CsCuC2 (P4/mmm); HISS+SOC; theoretical band gap: 3.23 eV
MgCd4Te5 (Imm2); BEEF-vdW; theoretical band gap: 0.85 eV
Rb2Sr2AsSb (P4mm), on the lattice of Rb2Ca2AsSb; r²SCAN; theoretical band gap: 1.74 eV
B3 MgO, same cell size and shape as ZnO; HSE; theoretical band gap: 5.32 eV [experiment: unstrained MgO (phase not stated): band gap = 7.8 eV (bulk value, approximate)]
TaMo3Se7Te (P3m1); optB86b-vdW; theoretical band gap: 0.00 eV
Cd₂ZnSe₃ (#9); SCAN; theoretical band gap: 1.10 eV [experiment: Cd2ZnSe3 (alloy, P63mc): band gap = 1.99 eV (295 K, photoluminescence)]
LiNbIrGa (F-43m); HSEsol; theoretical band gap: 1.01 eV
ZrTiAs₂ (#187); MS-PBEl; theoretical band gap: 0.00 eV
In₃GaSeS₃ (#6), biaxially strained by -3% in the (001) plane, cell otherwise fixed; LAK; theoretical band gap: 2.29 eV
Mg₂Hf₂Zr (#139); rev-vdW-DF2; theoretical band gap: 0.00 eV
La₂Ge₂Se (#166), same cell size and shape as La₂Ge₂Te; r²SCAN+SOC; theoretical band gap: 0.00 eV
CoB2O4 (C2/c); MS-B86bl (remark: not the ground state); theoretical band gap: 0.70 eV
Mo₂RhCu (#47); rSCAN; theoretical band gap: 0.00 eV
HfAgGa₂ (#123); r²SCAN; theoretical band gap: 0.00 eV
MgCuInTe₃ (#8); HISS; theoretical band gap: 1.80 eV
Ag2GeSiSe4 (Fmm2); HSE; theoretical band gap: 1.38 eV
KCdSbCl₆ (#149), biaxially strained by -3% in the (0001) plane, cell otherwise fixed; HSE; theoretical band gap: 4.30 eV
Ra₂TlTaO₆ (#225); DD-r²SCANH; theoretical band gap: 4.21 eV
CdS (#186), external pressure of 1.5 GPa; HSE; theoretical band gap: 2.27 eV [experiment: CdS (hexagonal (greenockite)) at ambient pressure: band gap = 2.42 eV (direct)]
NbWC (P3m1); PBEsol+DMFT; theoretical band gap: 0.00 eV
Cu₄SSeTe₂ (#156), biaxially strained by +3% in the (101̄0) plane; HSE; theoretical band gap: 0.00 eV
Ba₂Ag₅BiSe₅S (#8); HSE; theoretical band gap: 1.60 eV
Ga₃B₂As₅ (#119); BLYP; theoretical band gap: 0.33 eV
HgInPTe (#160), biaxially strained by -1.5% in the (101̄0) plane; SCAN+rVV10; theoretical band gap: 0.00 eV
Pt₃SSe₂Te₃ (#156), uniaxial [11̄00] strain of +3%, laterally clamped; HSE06+D3(BJ); theoretical band gap: 0.00 eV
Lu₃Al (#221); HSE; theoretical band gap: 0.00 eV
Al₂S₃ (#148); HSE; theoretical band gap: 3.18 eV [experiment: Al2S3 (P61): band gap = 4.1 eV]
Ag₄Se₃ (#141); HISS; theoretical band gap: 0.00 eV
Ta₂CoAl₃ (#166), under uniaxial strain of -0.5% in the [112̄0] direction; HSE; theoretical band gap: 0.00 eV
IrAg₂CuAl₄ (#156), under uniaxial strain of -0.8% in the [112̄0] direction; HSE; theoretical band gap: 0.00 eV
Cd₄SSeTe₂ (#160); DFT-LDA; theoretical band gap: 0.00 eV
ScBi2SbS6 (P1), +2.4% uniaxial strain along [001], other dimensions held; HSE; theoretical band gap: 2.42 eV